First-principles data

SevenNet-l3i5+D3(BJ) (machine-learned potential) run on fluorite HfO2 finished: shear modulus (Hill average) = 112.0 GPa, Young's modulus (Hill average) = 293.8 GPa, energy relative to the Pca21 structure = 50.20 meV/atom, Poisson's ratio (Hill average) = 0.311, longitudinal speed of sound in a polycrystal = 6.137 km/s, transverse speed of sound in a polycrystal = 3.213 km/s; vs expt.: HfO2 (P21/c): shear modulus = 109.2 GPa (powder, sonic resonance at room temperature); HfO2 (phase not stated): Young's modulus = 220 GPa, Poisson's ratio = 0.25 (bulk value)
MACE-MPA-0 (machine-learned potential) run on TaPt3 (space group Pm-3m) finished: shear modulus (Hill average) = 67.97 GPa, Young's modulus (Hill average) = 186.5 GPa, elastic constant C11 = 328.8 GPa, elastic constant C12 = 200.1 GPa, elastic constant C44 = 70.50 GPa, Poisson's ratio (Hill average) = 0.372
MACE-MPA-0+D3(BJ) (machine-learned potential) run on In2Al2PAs3 (space group Pmm2), on the lattice of In2Al2PSb3 finished: shear modulus (Hill average) = 26.20 GPa, Young's modulus (Hill average) = 61.37 GPa, Poisson's ratio (Hill average) = 0.171, longitudinal speed of sound in a polycrystal = 4.137 km/s, transverse speed of sound in a polycrystal = 2.606 km/s, elastic Debye temperature = 277.9 K
PET-OMat-S (machine-learned potential) run on Zr2GeSiS2 (space group P-4m2) finished: shear modulus (Hill average) = 84.76 GPa, Young's modulus (Hill average) = 205.8 GPa, elastic constant C11 = 225.4 GPa, elastic constant C12 = 68.49 GPa, elastic constant C13 = 68.50 GPa, elastic constant C33 = 218.4 GPa
DFT-PBEsol run on AgBeAs (space group P6_3/mmc) (remark: doubtful) finished: shear modulus (Hill average) = 24.95 GPa, Young's modulus (Hill average) = 69.58 GPa, elastic constant C11 = 181.0 GPa, elastic constant C12 = 139.7 GPa, elastic constant C13 = 72.70 GPa, elastic constant C33 = 119.9 GPa
DFT-PBEsol run on cubic Mg2Sn, on the lattice of Mg2Pb finished: shear modulus (Hill average) = 25.90 GPa, Young's modulus (Hill average) = 62.97 GPa, elastic constant C11 = 67.02 GPa, elastic constant C12 = 21.87 GPa, elastic constant C44 = 28.38 GPa, Poisson's ratio (Hill average) = 0.216; vs expt.: unstrained Mg2Sn (Fm-3m): shear modulus = 34.2 GPa (Voigt average from measured stiffnesses), C11 = 82.4 GPa, C12 = 20.8 GPa, C44 = 36.6 GPa (300 K)
PET-OMat-S+D3(BJ) (machine-learned potential) run on wurtzite InAs (space group P6_3mc) finished: shear modulus (Hill average) = 24.62 GPa, Young's modulus (Hill average) = 63.91 GPa, elastic constant C11 = 87.19 GPa, elastic constant C12 = 40.80 GPa, elastic constant C13 = 28.16 GPa, elastic constant C33 = 105.5 GPa; vs expt.: InAs (F-43m): shear modulus = 29.5 GPa (isotropic average of measured elastic constants), Young's modulus = 74 GPa
EAM (force field) run on CoPtNi (space group P3m1) finished: shear modulus (Hill average) = 57.77 GPa, Young's modulus (Hill average) = 157.2 GPa, elastic constant C11 = 288.2 GPa, elastic constant C12 = 155.9 GPa, elastic constant C13 = 129.4 GPa, elastic constant C33 = 280.6 GPa
DFT-PBEsol run on Cu2InGaO4 (space group C2/m) finished: shear modulus (Hill average) = 47.90 GPa, Young's modulus (Hill average) = 129.8 GPa, Poisson's ratio (Hill average) = 0.354, longitudinal speed of sound in a polycrystal = 5.780 km/s, transverse speed of sound in a polycrystal = 2.744 km/s
PBE+U run on zinc-blende HgSe (space group F-43m) finished: shear modulus (Hill average) = 13.80 GPa, Young's modulus (Hill average) = 37.36 GPa, elastic constant C11 = 52.11 GPa, elastic constant C12 = 37.64 GPa, elastic constant C44 = 21.23 GPa; vs expt.: shear modulus = 14.8 GPa (isotropic average of measured elastic constants), C11 = 62.2 GPa (zinc blende, 292 K, ultrasound), C12 = 43.07 GPa (300 K, 10 MHz ultrasonic pulse-echo), C44 = 23 GPa (single crystal)
DFT (r2SCAN) run on In4PAs2Sb (space group P3m1) finished: shear modulus (Hill average) = 26.33 GPa, Young's modulus (Hill average) = 68.08 GPa, elastic constant C11 = 91.61 GPa, elastic constant C12 = 40.68 GPa, elastic constant C13 = 29.29 GPa, elastic constant C33 = 111.3 GPa
DFT-PBE run on PdAuSn8 (space group C222) finished: shear modulus (Hill average) = 19.31 GPa, Young's modulus (Hill average) = 51.57 GPa
PET-OMat-S (machine-learned potential) run on ZrNb2IrSi4 (space group Pm) finished: shear modulus (Hill average) = 64.32 GPa, Young's modulus (Hill average) = 171.4 GPa, Poisson's ratio (Hill average) = 0.333, longitudinal speed of sound in a polycrystal = 5.776 km/s, transverse speed of sound in a polycrystal = 2.892 km/s, elastic Debye temperature = 385.7 K
rigid-ion Morse (force field) run on TiSiO4 (space group I-4) finished: shear modulus (Hill average) = 34.40 GPa, Young's modulus (Hill average) = 93.35 GPa, elastic constant C11 = 167.5 GPa, elastic constant C12 = 61.94 GPa, elastic constant C13 = 96.61 GPa, elastic constant C33 = 132.8 GPa
SevenNet-0 (machine-learned potential) run on Hf2N2O (space group Cmc2_1), on the lattice of Ti2N2O finished: shear modulus (Hill average) = 24.04 GPa, Young's modulus (Hill average) = 65.82 GPa, Poisson's ratio (Hill average) = 0.369, longitudinal speed of sound in a polycrystal = 3.784 km/s, transverse speed of sound in a polycrystal = 1.726 km/s, elastic Debye temperature = 227.5 K
PET-OMat-S (machine-learned potential) run on NiFe2 (space group C2/m) (remark: doubtful: it relaxed to a cell whose proportions differ from the given one's by over 8%) finished: shear modulus (Hill average) = 46.26 GPa, Young's modulus (Hill average) = 126.5 GPa, highest zone-centre vibration of the computed cell = 296.6 cm⁻¹, Poisson's ratio (Hill average) = 0.368, longitudinal speed of sound in a polycrystal = 5.194 km/s, transverse speed of sound in a polycrystal = 2.375 km/s